Calculated properties

Compound  Symmetry  Case  expt.  Method  Remark  Highest optical phonon frequency at Γ [cm⁻¹]
In4Ga3As7  R3m, #160  R3m order with 29% unlike pairs  -  SevenNet-l3i5 (machine-learned potential)  without LO-TO splitting  228
MgCdH3F  Amm2, #38  -  -  PET-MAD-S 1.6 (machine-learned potential)  without LO-TO splitting  1440
CoCu2Al  P4/mmm, #123  -  -  MACE-MPA-0 (machine-learned potential)  without LO-TO splitting  276
perovskite-type RbNbO3  Amm2  +2.4% uniaxial strain along [001], other dimensions held  -  PBEsol  without LO-TO splitting  626
Ag2CoAl  P4/mmm, #123  at 6 GPa  -  PET-OMAD-S (machine-learned potential)  without LO-TO splitting  302
wurtzite GaAs  P63mc  -0.75% uniaxial strain along [11-20]  GaAs (P63mc): highest zone-centre phonon = 267 cm⁻¹ (nanostructure, Raman scattering at room temperature)  GFN1-xTB (tight binding)  without LO-TO splitting  219
TiMnO4  Cmmm, #65  -  -  SevenNet-0 (machine-learned potential)  without LO-TO splitting  696
CoAl2  P-3m1, #164  -  -  SevenNet-0 (machine-learned potential)  without LO-TO splitting  352
wurtzite CdTe  P63mc, #186  +1% uniaxial strain along [1-100]  unstrained CdTe (F-43m): highest zone-centre phonon = 141 cm⁻¹ (Raman scattering)  PBEsol  without LO-TO splitting  145
Ga3AlAs4  Pmm2, #25  -2% biaxial strain in the (100) plane  -  PET-OMAD-S (machine-learned potential)  without LO-TO splitting  365
B1 NbC  -  -  zone-centre TO phonon = 17 THz, or 567 cm⁻¹ (zone-centre optical mode, TO and LO not distinguished)  rSCAN  without LO-TO splitting  517
MnPtCo2Ni4  Pmm2  -  -  PET-OMat-S (machine-learned potential)  without LO-TO splitting  267